Computed values

Ba4UN4(101) surface [No. 12] | DFT-r2SCAN | WF: 2.48 eV
Nd(C4H10O4)Cl3·6H2O [No. 2] | DFT-HSE06 (remark: 4f levels left out) | computed smallest direct band-gap energy Eg,dir: 6.79 eV
K2AgTaS4 [No. 70] | r2SCAN+rVV10 | atomic volume: 27.0 Å^3/atom; vs measured: volume = 27.69 Å³/atom (diffraction)
1T-NbTe2 [P-3m1] | r2SCAN+rVV10 (remark: the magnetic order is undecided) | maximum local magnetic moment: 0.21 Bohr magnetons | net magnetization: 0.00 T | magnitude of the spin polarization at the Fermi level: 0.00 % | min(E_non-FM) − EFM: -2 meV per magnetic atom
Co2VGa [No. 225] | DFT-r2SCAN | maximum local magnetic moment: 1.12 Bohr magnetons | net magnetization: 0.50 T | magnitude of the spin polarization at the Fermi level: 100 % | min(E_non-FM) − EFM: 94 meV per magnetic atom; vs measured: saturation moment per atom = 0.5 μB (2 K, vibrating sample magnetometry)
HgGeS [No. 59] | r2SCAN+rVV10, for the best-conducting or the mean polarisation | interband onset energy (interband ε₂ = 1, best-conducting or average polarisation): 0.85 eV
Sc4SbTe3 [No. 164] | r2SCAN+rVV10 | atomic volume: 25.1 Å^3/atom
ordered Mg0.25Cd0.25Zn0.5Te [No. 82], temperature: 300, bands: hse06, carriers: electrons, doping: 19 | AMSET (r2SCAN's bands fitted to HSE06's, with spin-orbit coupling) | Seebeck coefficient calculated with AMSET at 300 K and an electron concentration of 10¹⁹ cm⁻³: -98 uV/K | AMSET power factor at 300 K and optimal electron doping: 6.5 μW/(cm K²) | n-type PF_max at 300 K (AMSET, best axis): 6.7 μW/(cm K²) | ratio of the maximum n-type power factor along the best axis to the worst-axis power factor at the same carrier concentration (AMSET, 300 K): 1.1 | peak dimensionless figure of merit for electron carriers at 300 K with an assumed phonon thermal conductivity κph: 0.17